DFT results

## Mo1 S3 Se1 W1 (C2/m, monoclinic), two-dimensional (2D) nanosheet, 1-layer
rVV10 results
remark: doubtful
directionally averaged hole effective mass (harmonic mean): 0.534 m_e

## Ag1 Al1 Cd1 Te3 (Cm, monoclinic)
r2SCAN+D4 results
remark: doubtful
directionally averaged hole effective mass (harmonic mean): 0.633 m_e

## Rb4IrO4 (I4/m)
r2SCAN+D3(BJ)-ATM results
remark: not the ground state; doubtful
directionally averaged hole effective mass (harmonic mean): 5.344 m_e

## P2 Zn1 (Pna21, orthorhombic)
HSE06 hybrid DFT results
remark: doubtful
directionally averaged hole effective mass (harmonic mean): 0.412 m_e
experimental value: P2 Zn1 (P21/c): hole mass = 4.27 m_e (along a, exciton reflectivity and transmission spectra)

## Bi1 Cs1 S1 Te1 (R3m, rhombohedral)
DFT-LDA results
remark: doubtful
directionally averaged hole effective mass (harmonic mean): 0.641 m_e

## Mg2 S3 Te2 Zn3 (R3m, rhombohedral)
DFT (PBEsol) results
directionally averaged hole effective mass (harmonic mean): 0.291 m_e
Hill-averaged shear modulus GH: 21.49 GPa
Young's modulus (Voigt–Reuss–Hill average): 57.14 GPa
elastic modulus C11: 90.65 GPa
elastic modulus C12: 44.69 GPa

## Mg2BrI3 (Pm), sheet, 2 layers
TASK results
directionally averaged hole effective mass (harmonic mean): 0.558 m_e

## Lu1 Mg3 N3 O3 Sc2 (C2/m, monoclinic)
WC results
directionally averaged hole effective mass (harmonic mean): 0.264 m_e

## Ca3 F8 Mg1 (Pm-3m, cubic)
r2SCAN meta-GGA results
directionally averaged hole effective mass (harmonic mean): 1.996 m_e

## K2 Nb1 O4 Rb1 (I-42m, tetragonal)
HSE06 hybrid DFT results
remark: doubtful
directionally averaged hole effective mass (harmonic mean): 3.644 m_e

## Li2ZnGeS4 (Fmm2)
r2SCAN meta-GGA results
remark: doubtful
directionally averaged hole effective mass (harmonic mean): 1.377 m_e

## I6 Li2 Pd1 (P-31m, trigonal)
rev-vdW-DF2 results
remark: doubtful
directionally averaged hole effective mass (harmonic mean): 0.704 m_e